BaGe2 (P-3m1, No. 164); LDA; atomic volume: 26 A^3/atom; vs measured: BaGe2 (I41/amd): volume = 27.76 Å³/atom (diffraction)
OsO2 (P42/mnm); r2SCAN (remark: doubtful); atomic volume: 11 A^3/atom; vs measured: volume = 10.75 Å³/atom (diffraction)
ordered Sn0.5Ge0.5 (F-43m, No. 216), under biaxial strain of +0.8% in the (001) plane; PBE; atomic volume: 30 A^3/atom
FeSi-type PtAl; EAM (force field); atomic volume: 15 A^3/atom
B1 ZrN; r2SCAN; atomic volume: 12 A^3/atom; vs measured: volume = 11.99 Å³/atom (diffraction)
rock-salt CaSe (Fm-3m, No. 225), at 2 GPa; PBEsol+D3; atomic volume: 24 A^3/atom
zinc-blende BP; PBE; atomic volume: 12 A^3/atom; vs measured: volume = 11.77 Å³/atom (diffraction)
ordered Cd0.5Zn0.5Se (P-4m2, No. 115); r2SCAN; atomic volume: 26 A^3/atom
TaTiC2 (P4/mmm, No. 123); PBEsol; atomic volume: 10 A^3/atom
TaW (P4/nmm, No. 129), superlattice period 2 + 2; PBEsol; atomic volume: 17 A^3/atom
SrAlSiH (P3m1, No. 156); LDA; atomic volume: 18 A^3/atom
Ta2ZrC3 (I4/mmm, No. 139); LDA; atomic volume: 11 A^3/atom
ordered MgS0.5Se0.5 (P3m1, No. 156); RPBE; atomic volume: 26 A^3/atom
rock-salt CaTe (Fm-3m), at 2 GPa; LDA; atomic volume: 29 A^3/atom; vs measured: CaTe (Fm-3m) at ambient pressure: volume = 31.93 Å³/atom (diffraction)
TiAl2 (I4/mmm, No. 139); PBE; atomic volume: 16 A^3/atom; vs measured: TiAl2 (Cmmm): volume = 16.09 Å³/atom (diffraction)
K4HBr3 (Pm-3m, No. 221); PBE; atomic volume: 36 A^3/atom